First-principles data

Ba2Zr3O8 in C2/m, monoclinic by r2SCAN+rVV10 -> cell volume per atom 16.5 A^3/atom
ordered Hf0.5Ti0.5WSi2 in Pm, monoclinic, substitutional Al on the Si site (site 1 of 4), 1 in 16 by LDA -> density of states within about 0.4 eV of the Fermi energy 0.519 states/eV per atom
AgAlO2 in P63/mmc, Ga substituting for Ag, 1 in 8 by GGA-PBEsol -> computed largest Eg near the Fermi energy 0.217 eV, computed HOMO-LUMO gap 0.217 eV; vs observed: AgAlO2 (Pna21): optical gap = 2.95 eV (at an unstated temperature, on a powder)
MnNi3Ga2 in P-3m1, trigonal by GGA-PBEsol -> transverse wave speed cT in a polycrystalline solid 2.421 km/s, Debye temperature ΘD from the average sound velocity 357.5 K